DFT results

With PBEsol, we obtain for CuKSe (space group No. 63) a lowest optical phonon at the zone centre (negative if imaginary) of 23.60 cm⁻¹.

Calculations on BCuS$_{2}$ (space group No. 4) with PBEsol yield a computed smallest direct gap of 0.867 eV. Measurements on BCuS2 (I-42d) find an optical gap of 3.61 eV (at an unstated temperature, by diffuse reflectance, on a powder).

With PBEsol, we obtain for ordered Sn$_{0.25}$Ge$_{1.75}$C (space group No. 156) (uniaxially strained by +1% along [11-20]) a volume of 15.9 Å³/atom.

Calculations on MoNbNi$_{4}$Si$_{6}$ (space group No. 6) with MACE-MPA-0 (machine-learned potential) (remark: doubtful: it relaxed to a cell whose proportions differ from the given one's by over 8%) yield a transverse speed of sound in a polycrystal of 2.707 km/s and an elastic Debye temperature of 378.4 K.

With HSE06, we obtain for ZrSiC2 (space group R3m) (remark: doubtful: it includes the strain energy of another functional's geometry) an energy of formation of -0.01 eV/atom.

Calculations on CdHg$_{2}$Se$_{5}$Zn$_{2}$ (space group No. 119) (under biaxial strain of -1% in the (001) plane) with PBEsol (remark: without LO-TO splitting) yield a top optical phonon of 215 cm-1.

With r2SCAN+rVV10, we obtain for NaO3 (space group P21) a volume of 12.6 Å³/atom. As measured, NaO3 (Imm2) has a volume of 13.33 Å³/atom (diffraction).

Calculations on As$_{3}$GaIn$_{3}$P (space group No. 160) with PBEsol yield a volume of 26.1 Å³/atom.

With r2SCAN+rVV10, we obtain for Mg2HgSeTe2 (space group Cm) (remark: doubtful) a hole mass (harmonic mean over directions) of 0.612 m_e.

Calculations on Ru$_{2}$SiZr (space group No. 225) (uniaxially strained by -2% along [001]) with vdW-DF-cx yield an energy relative to the unstrained cell of 6.633 meV/atom and a uniaxial stress, positive in tension of -7.314 GPa.

With r2SCAN, we obtain for TiAgAl3 (space group P3m1) a volume of 18.0 Å³/atom.

With RPA@PBEsol, we obtain for quaternary Heusler CoFeSiV (remark: doubtful: it includes the strain energy of another functional's geometry) an energy of formation of -0.38 eV/atom.

With HSE06, we obtain for rutile SnO2 (space group P42/mnm) (-2% biaxial strain in the (110) plane) a computed band gap of 3.23 eV. In experiments on SnO2 (P42/mnm), the band gap is 3.5 eV (n-type electrode).

Calculations on B2 CoGa (space group Pm-3m) with WC yield a density of states within about 0.4 eV of the Fermi level of 0.615 states/eV per atom.

Calculations on Al$_{3}$Ca$_{3}$CoCu$_{2}$Sr$_{3}$ (space group No. 8) (at a pressure of 2 GPa) with PBEsol yield a density of states within about 0.4 eV of the Fermi level of 0.860 states/eV per atom.

Calculations on Au$_{2}$Pd$_{2}$SbSn (space group No. 107) with SevenNet-l3i5 (machine-learned potential) yield an energy of formation of -0.27 eV/atom.

Calculations on Rb2LiBiCl6 (space group Fm-3m) with GW (G₀W₀@r2SCAN) yield a computed smallest direct gap of 6.215 eV.

With PBEsol, we obtain for omega-B$_{2}$W (remark: without LO-TO splitting) a top optical phonon of 918 cm-1.

With HSE06, we obtain for InGaAl3N5 (space group Imm2) a computed smallest direct gap of 3.214 eV.

With HSE06, we obtain for AsGa$_{4}$PSb$_{2}$ (space group No. 25) (uniaxially strained by +1.5% along [010]) a volume of 25.3 Å³/atom.

Calculations on Ba2FeTaO6 (space group Fm-3m) (on the lattice of Ba2AlTaO6) with r2SCAN+rVV10 yield a largest spin moment on one atom of 4.059 μB.

With r2SCAN, we obtain for Au2In5Sn3 (space group P1) a volume of 24.9 Å³/atom.

Calculations on AsS$_{4}$Sc$_{4}$ (space group No. 87) with SevenNet-0 (machine-learned potential) yield an energy of formation of -1.81 eV/atom.

Calculations on Cu$_{3}$GaHf$_{2}$ (space group No. 166) with PBEsol yield an elastic constant C13 of 98.45 GPa, an elastic constant C33 of 243.8 GPa, an elastic constant C44 of 63.58 GPa, a largest spin moment on one atom of 0.444 μB, a Poisson's ratio (Hill average) of 0.298 and a longitudinal speed of sound in a polycrystal of 4.533 km/s.

With HSE06, we obtain for AlCdLaY (space group No. 216) (remark: without LO-TO splitting) a top optical phonon of 201 cm-1.

Calculations on Cs$_{2}$F$_{6}$Pd (space group No. 164) with HSE06 yield an energy of formation of -2.21 eV/atom.

Calculations on Br$_{2}$FLu (space group No. 71) with r2SCAN+D3(BJ) yield a volume of 27.3 Å³/atom.

Calculations on Cu$_{2}$RuV (space group No. 123) with rSCAN yield a density of states within about 0.2 eV of the Fermi level of 0.741 states/eV per atom and a mean Fermi velocity of 3.125 10⁵ m/s.

With r2SCAN, we obtain for AgAl$_{3}$Sb$_{2}$Te$_{2}$ (space group No. 115) a density of 4.734 g/cm³, a mean distance to the nearest neighbour of 2.681 Å, a lattice constant a of 4.355 Å, a lattice constant c of 12.72 Å and a mean distance from the Sb site to its 4 nearest neighbours of 2.668 Å.

With SevenNet-0 (machine-learned potential), we obtain for C$_{2}$CrTi (space group No. 160) an elastic constant C44 of 45.42 GPa, a Poisson's ratio (Hill average) of 0.379, a longitudinal speed of sound in a polycrystal of 7.963 km/s, a transverse speed of sound in a polycrystal of 3.517 km/s and an elastic Debye temperature of 561.3 K.

With LDA, we obtain for AgInP2Se5S (space group P1) (remark: doubtful) a hole mass (harmonic mean over directions) of 0.808 m_e.

Calculations on CuP$_{2}$Sc$_{6}$ (space group No. 189) with LDA yield a net moment of 0.00 μB/atom.